Calculated properties

Task: estimate the DFT-PBEsol result for FeZr2As2 (#194).
Answer: DOS near E_F (about ±0.2 eV) 0.557 states/eV per atom

Task: estimate the r2SCAN+rVV10 result for Fe2ClI5 (#38).
Answer: mean atomic volume 32.0 Å^3/atom

Q: What does DFT-PBEsol give for MgMnCu4Zn2 (P4/mmm) (+3% biaxial strain in the (100) plane)?
A: The DOS near E_F (about ±0.4 eV) is 0.369 states/eV per atom, the largest local spin magnetic moment μ_spin is 3.465 μB, the strain energy E_s is 13.27 meV/atom and the avg. in-plane stress (+ = tension) is 5.341 GPa.

Q: What does BEEF-vdW give for Ni2Ba3O5 (#65) (remark: doubtful: it includes the strain energy of another functional's geometry)?
A: The enthalpy of formation is -1.90 eV/atom.

Task: estimate the HSE06+D3(BJ) result for W3TaS7Te (#156).
Answer: enthalpy of formation -0.93 eV/atom

Task: estimate the HSE06+D3(BJ) result for Sb2SSe2 (#12) (pressure: 0.5 GPa).
Answer: theoretical band gap E_g 1.03 eV
As measured, Sb2SSe2 (alloy, Pnma) has a band gap of 1.25 eV (nanostructure, optical absorption).

Q: What does DFT-PBEsol give for AgYTeSe (#10)?
A: The theoretical minimum vertical band gap is 0.348 eV.

Task: estimate the vdW-DF-cx result for PtVTiTe6 (#8) (remark: doubtful: it includes the strain energy of another functional's geometry).
Answer: enthalpy of formation -0.39 eV/atom

Q: What does DFT-PBEsol give for Bi6O8S (#148) (remark: doubtful)?
A: The longest Bi bond length in the first coordination shell is 2.518 Å.

Q: What does PET-MAD-S 1.6 (machine-learned potential) give for Al2In (#164) ((0001) plane strained biaxially by -3%)?
A: The strain energy E_s is 10.76 meV/atom and the avg. in-plane stress (+ = tension) is -3.359 GPa.

Q: What does DFT (LDA) give for SnPbS3 (#221) (pressure: 12 GPa)?
A: The mean atomic volume is 21.0 Å^3/atom.

Q: What does EAM (force field) give for Co4Ag (#87)?
A: The mean atomic volume is 12.6 Å^3/atom.

Task: estimate the MACE-MPA-0 (machine-learned potential) result for VNbMoRu3 (P4mm).
Answer: VRH shear modulus G 79.51 GPa, Hill-averaged Young's modulus 213.2 GPa, C11 367.7 GPa, C12 126.9 GPa, C13 166.0 GPa and C33 353.3 GPa

Task: estimate the DFT (r2SCAN) result for Mg2SrBaSi2 (#99) (uniaxial strain ε = -1.2% along [100]).
Answer: mean atomic volume 27.0 Å^3/atom

Task: estimate the DFT-PBEsol result for YGe2 (I4/mmm).
Answer: mean atomic volume 20.3 Å^3/atom

Q: What does PET-OMat-S (machine-learned potential) give for HfZrNi2Au (Cmmm) (+1% biaxial strain in the (001) plane)?
A: The strain energy E_s is 1.590 meV/atom and the avg. in-plane stress (+ = tension) is 1.608 GPa.

Task: estimate the DFT-PBEsol result for MnNi4Ge6 (I-42m).
Answer: C13 83.84 GPa, C33 205.9 GPa, C44 42.44 GPa, largest local spin magnetic moment μ_spin 3.754 μB, isotropic Poisson ratio (VRH) 0.351 and polycrystalline longitudinal sound velocity 4.912 km s⁻¹

Task: estimate the AM05 result for Cs2KRhCl6 (Fm-3m).
Answer: electron band mass 0.89 m_e

Q: What does hybrid DFT (HSE06) give for MgTiAg4 (Cmmm) (-0.75% uniaxial strain along [100])?
A: The theoretical band gap E_g is 0.00 eV.

Task: estimate the DFT (r2SCAN) result for AuPt6Cr (#123) (antiferromagnetic order between adjacent (110) planes).
Answer: mean atomic volume 15.3 Å^3/atom

Q: What does DFT (r2SCAN) give for In6GaP2Sb5 (R3m) (at 1.5 GPa)?
A: The lattice parameter along the a axis is 4.424 Å, the c-axis length is 76.16 Å, the mass density is 5.516 g/cm3, the mean distance to the closest neighbouring atom is 2.662 Å, the shortest Sb–X distance (X in the first shell) is 2.757 Å and the longest Sb bond length in the first coordination shell is 2.814 Å.

Q: What does DFT-PBEsol give for Pt3Ir4Fe2 (#12) (remark: not the ground state)?
A: The DOS near E_F (about ±0.2 eV) is 1.099 states/eV per atom, the DOS spin polarization near E_F is 5.09 % and the largest local spin magnetic moment μ_spin is 2.692 μB.

Task: estimate the SOGGA result for Ti6C3N (#5).
Answer: mean atomic volume 11.6 Å^3/atom

Task: estimate the DFT (r2SCAN) result for CoCs2SeSF (#8) (uniaxial strain ε = -1% along [11-20]).
Answer: strain energy E_s 0.561 meV/atom and axial stress under uniaxial loading (tensile positive) -0.770 GPa